Calculated properties

1. trigonal AlCu₂InO₄ (No. 164), (0001) in-plane biaxial strain of -0.8%: MACE-MPA-0+D3(BJ) (machine-learned potential) lowest q = 0 optical phonon frequency ν_opt (minus sign if imaginary) 46.02 1/cm
2. orthorhombic VMoGeSi₃ (No. 38), under 4.5 GPa: DFT (PBEsol) DOS near E_F (about ±0.2 eV) 0.359 states/eV per atom
3. tetragonal Pb₂ZrTiO₆ (PZT 50/50) (No. 123), under 9 GPa: HSE06 hybrid DFT calculated VBM–CBM gap 2.81 eV
4. monoclinic HfZr₂CN₂ (No. 15): r2SCAN meta-GGA DOS near E_F (about ±0.4 eV) 0.262 states/eV per atom
5. trigonal K₃NiV₂O₈ (No. 164): PBE+U unit cell dimension a 5.773 Å, lattice constant c 7.556 Å
6. rhombohedral CuAlTi₂O₆ (No. 146), (0001) in-plane biaxial strain of +1.2%: r2SCAN meta-GGA calculated VBM–CBM gap 1.11 eV
7. ScIn2GaO6 (R3), +0.75% biaxial strain in the (0001) plane: DFT (PBEsol) perpendicular strain ε_⊥ along the (0001) normal -0.735 %
8. cubic ZnO (zinc oxide) (No. 216), (111) in-plane biaxial strain of +2%: r2SCAN meta-GGA (remark: doubtful; without LO-TO splitting) highest phonon wavenumber at q = 0 (without LO–TO splitting) 378 1/cm; vs lab value: ZnO (P63mc): highest zone-centre phonon 552 cm⁻¹ (the silent B1 mode, at 10 K, by inelastic neutron scattering, on a single crystal)